[DFT-PBE] VNbN₂ (vanadium niobium nitride) (P3m1, no. 156): average volume per atom = 11.9 Å³ per atom
[DFT (r2SCAN)] Cs₂PdPt₂Se₄ (cesium palladium platinum selenide) (Fmmm, no. 69): average volume per atom = 29.9 Å³ per atom
[PET-OMat-S (machine-learned potential)] In₂AlAs₃ (indium aluminum arsenide) (P3m1, no. 156): average volume per atom = 27.5 Å³ per atom
[MACE-MPA-0+D3(BJ) (machine-learned potential)] NaLi₃C₄ (sodium lithium carbide) (Pmm2, no. 25): average volume per atom = 12.9 Å³ per atom
[r²SCAN+D3(BJ)] W₂MoS₅Se (Cm, no. 8): average volume per atom = 18.4 Å³ per atom
[MEAM (force field)] γ-titanium monoaluminide: average volume per atom = 16.5 Å³ per atom
[DFT (LDA)] InGaSeTe (R3m, no. 160): average volume per atom = 28.5 Å³ per atom
[PET-OMAD-S+D3(BJ) (machine-learned potential)] sinoite (disilicon dinitride oxide): average volume per atom = 11.8 Å³ per atom [lab value: volume = 11.81 Å³/atom (diffraction)]